DFT results

LiEuPSe4 [Ama2] by RPBE (remark: it relaxed far from the starting structure) -> cell parameter a 9.260 Å, lattice parameter b 10.371 Å, lattice parameter c 9.120 Å; vs lab value: a = 10.559, b = 10.415, c = 6.492 Å (crystal structure refinement, on the paper's own axes)
1T-GeI2 by optB86b-vdW -> cell parameter a 4.230 Å, lattice parameter c 6.878 Å; vs lab value: a = 4.251, c = 6.828 Å (X-ray powder diffraction)
HoIr [Pm-3m] by DFT (PBEsol) -> volume per atom 19.0 A^3/atom; vs lab value: volume 19.36 Å³/atom (diffraction)
antifluorite Be2B [Fm-3m] by HSE06 hybrid DFT -> aggregate shear modulus 109 GPa, Young's modulus of a randomly oriented polycrystal 264 GPa, isotropic transverse contraction ratio 0.209, C11 257 GPa, C12 98.3 GPa, C13 98.3 GPa; vs lab value: shear modulus 123 GPa (ceramic, ultrasonic velocity)
chalcopyrite MnGeP2 by LAK -> μ_spin(Mn) 4.11 μB
FeGa3 [P42/mnm] by BEEF-vdW -> cell parameter a 6.311 Å, lattice parameter c 6.608 Å; vs lab value: a = 6.265, c = 6.557 Å (powder X-ray diffraction with Si internal standard)
K2Mo3O10 [C2/c] by revPBE+D3 -> cell parameter a 14.216 Å, lattice parameter b 8.060 Å, lattice parameter c 8.879 Å, β 99.32 deg
trirutile NiTa2O6 by PBE+D3 -> ε_∞ 6.64
In4Te3 [Pnnm] by HSEsol -> calculated band gap E_g 0.50 eV; vs lab value: band gap 0.48 eV (In4Se3 type, orthorhombic, direct)
Zn3As2 [P42/nmc] by RPBE -> calculated band gap E_g 0.00 eV; vs lab value: Zn3As2 (tetragonal): band gap 0.93 eV (300 K)
cubic BAs [F-43m] by HSE06 hybrid DFT (remark: without LO-TO splitting) -> highest-frequency Γ mode without LO–TO splitting 718 cm^-1; vs lab value: highest zone-centre phonon 697.7 cm⁻¹ (zinc blende, single crystal, Raman spectroscopy)
Ba5In4Te4S7 [Imm2] by DFT (PBE) -> heat of formation -1.32 eV atom⁻¹
ScCu2 [I4/mmm] by MS2 -> heat of formation -0.24 eV atom⁻¹
CuSe3Br [Pmna] by rVV10 -> heat of formation -0.12 eV atom⁻¹
CsBiGeS4 [P21/c] by r2SCANh -> calculated smallest valence-to-conduction band separation at the same k-point 3.00 eV
tetragonal CsAuBr3 perovskite [I4/mmm] by LAK -> volume per atom 36.1 A^3/atom